Within HSE06, Zr4Ti4Ag3Hg (I4mm) is found to have a mean atomic volume of 19 A^3/atom.
TaV5Rh2 (P-4m2, #115) (+2% (001) biaxial strain) was studied in PBEsol (remark: doubtful: the average over energy may be far from the value at the Fermi level itself, and can even change the other way), where its density of states within about 0.2 eV of the Fermi energy equals 0.834 states/eV per atom.
RaSrCaFeSe6 (F-43m, #216) was studied in HSE06, where its density of states within about 0.2 eV of the Fermi energy equals 0.470 states/eV per atom, its spin polarization near the Fermi level equals 15.64 % and its maximum spin magnetic moment on a single atom equals 3.539 μ_B.
Within MACE-MPA-0 (machine-learned potential), chromium titanium aluminium carbide (P6_3/mmc, #194) ([0001] axis strained by +2%, remaining dimensions unchanged) is found to have an energy difference ΔE with respect to the unstrained lattice of 3.953 meV per atom and a uniaxial stress (tension positive) of 5.843 GPa.
MnSe (P-3m1) was studied in r2SCAN+rVV10, where its mean atomic volume equals 24 A^3/atom. Experimentally, MnSe (P63mc) has a volume of 24.70 Å³/atom (diffraction).
Within PBEsol, V5Ge (Cmmm, #65) is found to have a density of states within about 0.2 eV of the Fermi energy of 0.923 states/eV per atom.
Within rSCAN, Cs4Pb2Cl4IBr3 (Amm2) is found to have a me* of 0.34 m_e.
Within r2SCAN, MgIrRhAl (F-43m, #216) (+2% (001) biaxial strain) is found to have a density of 10.12 g/cm^3, a mean NN distance of 2.643 Å, a distance from rhodium to the closest atom in its first coordination shell of 2.643 Å, a largest Rh–ligand distance in the first coordination shell of 2.643 Å and an ε⊥ (normal to the (001) plane) of -1.319 %.
Within rVV10, C6H2Br4 (P2_1/c, #14) is found to have a mean atomic volume of 18 A^3/atom.
NbPt2Co (P4/mmm, #123) was studied in PET-OMat-S (machine-learned potential), where its mean atomic volume equals 15 A^3/atom.
Within SCAN, Sc2AlNbO7 (Cm, #8) is found to have a computed Eg of 4.5 eV.
IrCu3 (C2/m) (+2% biaxial strain in the (001) plane, other dimensions held) was studied in r2SCAN (remark: doubtful), where its energy difference ΔE with respect to the unstrained lattice equals 12.73 meV per atom.